DFT results

| Formula | Symmetry | Functional | Result | experimental value |
|---|---|---|---|---|
| GaSb2O6 | P42/mnm | r²SCAN | average volume of gallium atoms by Bader partitioning 7.4 Å^3; average volume of antimony atoms by Bader partitioning 10.4 Å^3; average volume of oxygen atoms by Bader partitioning 12.8 Å^3 | - |
| orthorhombic MgIrAl₂ | Cmcm | r²SCAN | density of states at the Fermi level with spin-orbit coupling 0.36 per eV per atom; E_coh (SOC) 4.44 eV atom⁻¹ | - |
| monoclinic Ca₂InN₂ | C2/m | r²SCAN | bulk modulus 71.3 GPa | - |
| triclinic TlRu(HF₂)F₄ | P1 | r²SCAN | V/N 15.2 Å³ per atom | - |
| monoclinic Sc₂Cr₄Si₃C₃ | C2/c | r²SCAN | principal EFG component V_zz at the Sc site -0.84 ×10²¹ V/m²; Sc-site field-gradient asymmetry parameter 0.25; size of the Sc NMR quadrupolar coupling C_Q 4.47 MHz; position of the highest-frequency peak in the scandium NQR spectrum 0.952 MHz | - |
| monoclinic Ca₃Pd₂Ag₄ | C2/m | r²SCAN | worst-axis resistivity scaling figure of merit ρ_0 × λ 20.5 ×10⁻¹⁶ Ω m² | - |
| rhombohedral La₃ScO₆ | R-3 | r²SCAN | ΔE(VB1–VB2) 0.00 eV | - |
| CsTlI4 | P21/c | HSE | calculated E_g (direct) 1.98 eV; calculated SOC-corrected band gap 1.80 eV; calculated smallest same-k valence-to-conduction gap with SOC 1.88 eV | - |
| monoclinic Rh₂Pt₈Sb | C2/m | r²SCAN | magnetic moment on the rhodium atom 0.88 Bohr magnetons | - |
| hexagonal LuPtIn | P-62m | r²SCAN | density of states at the Fermi level with spin-orbit coupling 0.62 per eV per atom | - |
| triclinic Tl₄HfS₄ | P-1 | r²SCAN+rVV10 | effective mass of holes in a direction inclined at 11° to [1−10] 1.2 m_0; hole effective mass at 11 degrees from the crystallographic c direction 2.1 m_0; effective mass of holes in a direction inclined at 14° to [110] 2.7 m_0 | - |
| orthorhombic NaBeCrTe₃ | Cmcm | r²SCAN+rVV10 | magnetisation μ_0M 0.23 T; spin polarization P at the Fermi energy 78 % | - |
| rhombohedral Tl₃SbS₃ | R3m | r²SCAN+rVV10 | electron effective mass m_n* (density of states) 2.0 m_0; effective conduction band density of states (300 K) 6.8e+19 cm⁻³; energy separation between the two lowest conduction bands 0.29 eV; effective mass (holes) 0.72 m_0; valence-band density-of-states effective mass 1.3 m_0; effective density of states in the valence band at 300 K 3.7e+19 cm⁻³ | hole mass = 0.88 m_e (heavy holes, 10 K, from exciton line shapes in wavelength-modulated reflection) |
| tetragonal Y₅Cu₂Ag | I4/mcm | r²SCAN | density of states at the Fermi energy 0.96 per eV per atom | - |
| cubic Ag₂CuSn | F-43m | r²SCAN | interband contribution to ε_2 at 3 eV 14; interband contribution to ε_2 at 5 eV 4.6 | - |
| tetragonal CrIr₄ | I4/m | r²SCAN | net magnetization 0.00 μB/atom | - |
| hexagonal YFe₄B | P6/mmm | r²SCAN | interband contribution to ε_2 at 0.5 eV 62; interband contribution to ε_2 at 0.75 eV 41; interband contribution to ε_2 at 1 eV 36; interband contribution to ε_2 at 1.25 eV 32; interband contribution to ε_2 at 1.5 eV 29; interband contribution to ε_2 at 2 eV 22 | - |
| monoclinic dicopper tin trisulfide | - | HSE | calculated band gap 0.58 eV | - |
| Sr3Zn9Ga2 | Immm | r²SCAN | colour parameter L* 86; CIELAB a* -1; b* 1; metric chroma C*_ab 1 | - |
| CaMg3In4 | P4/mmm | r²SCAN | interband contribution to ε_2 at 3 eV 9.7; interband contribution to ε_2 at 5 eV 2.2 | - |
| orthorhombic Cs₈Sb₂Te | Immm | r²SCAN+rVV10 | electron mass parallel to the c-axis 0.33 m_0; electron effective mass along b 0.34 m_0; effective electron mass in the a direction 0.34 m_0 | - |
| orthorhombic LaCuSnTeSe₂ | Cmcm | r²SCAN+rVV10 | m_h* along a 0.42 m_0; hole mass along the b-axis 1.3 m_0; m_h* (∥ c) 2.1 m_0 | - |
| orthorhombic Ca₃Ga₂As₄ | Pnnm | r²SCAN | ΔE(VB1–VB2) 0.02 eV | - |
| RbPb2Nb3O10 | P4/mmm | r²SCAN | electron effective mass m_n* (density of states) 0.95 m_0; effective conduction band density of states (300 K) 2.3e+19 cm⁻³; energy separation between the two lowest conduction bands 0.07 eV; effective mass (holes) 0.77 m_0; valence-band density-of-states effective mass 1.8 m_0; effective density of states in the valence band at 300 K 6.3e+19 cm⁻³ | - |
| tetragonal MnCo₅Ga₂ | I4/mmm | r²SCAN | principal EFG component V_zz at the Mn site 1.07 ×10²¹ V/m²; Mn-site field-gradient asymmetry parameter 0.00; size of the Mn NMR quadrupolar coupling C_Q 8.52 MHz; position of the highest-frequency peak in the manganese NQR spectrum 2.55 MHz; principal EFG component V_zz at the Ga site -2.54 ×10²¹ V/m²; Ga-site field-gradient asymmetry parameter 0.00 | - |
| monoclinic CsAcPdO₃ | C2/m | r²SCAN | cesium 5p occupation number per atom 5.9; occupied Cs 5p band center relative to the valence band maximum -8.53 eV; palladium 4d occupation number per atom 8.6; occupied Pd 4d band center relative to the valence band maximum -2.56 eV; actinium 6d occupation number per atom 1.2; occupied Ac 6d band center relative to the valence band maximum -3.12 eV | - |
| orthorhombic Cu₂SnSeS₂ | Cmc2₁ | r²SCAN | average volume of copper atoms by Bader partitioning 14.3 Å^3; average volume of tin atoms by Bader partitioning 20.1 Å^3; average volume of selenium atoms by Bader partitioning 28.7 Å^3; average volume of sulfur atoms by Bader partitioning 24.4 Å^3 | - |
| Tl2Mg2Mo3O12 | P213 | r²SCAN | principal EFG component V_zz at the Mo site 3.91 ×10²¹ V/m²; Mo-site field-gradient asymmetry parameter 0.46; size of the Mo NMR quadrupolar coupling C_Q 2.08 MHz; position of the highest-frequency peak in the molybdenum NQR spectrum 0.602 MHz | - |
| tetragonal Y₃RuPt₂ | P4/mmm | r²SCAN | principal EFG component V_zz at the Ru site 4.34 ×10²¹ V/m²; Ru-site field-gradient asymmetry parameter 0.00; size of the Ru NMR quadrupolar coupling C_Q 48.3 MHz; position of the highest-frequency peak in the ruthenium NQR spectrum 14.5 MHz | - |
| orthorhombic Sc₆Cu₅Ag | Cmmm | r²SCAN | elastic shear modulus 40.5 GPa; Young's modulus (Y) 106 GPa; transverse contraction ratio 0.31; mass per unit volume 5.51 g/cc; bulk modulus 94.6 GPa; A^U 0.30 | - |
| K2ZnPH | P21/m | r²SCAN | principal EFG component V_zz at the H site 0.56 ×10²¹ V/m²; H-site field-gradient asymmetry parameter 0.11; size of the H NMR quadrupolar coupling C_Q 0.039 MHz; position of the highest-frequency peak in the hydrogen NQR spectrum 0.030 MHz | - |
| monoclinic Mo₂O₂(PO₄)(P₂O₇) | P2₁/c | r²SCAN+U | electron effective mass m_n* (density of states) 9.2 m_0; effective conduction band density of states (300 K) 7e+20 cm⁻³; gap to the next-higher conduction band in the same spin channel 0.00 eV; ΔE from CBM to opposite-spin CBM 0.03 eV; effective mass (holes) 4.6 m_0; valence-band density-of-states effective mass 6.1 m_0 | - |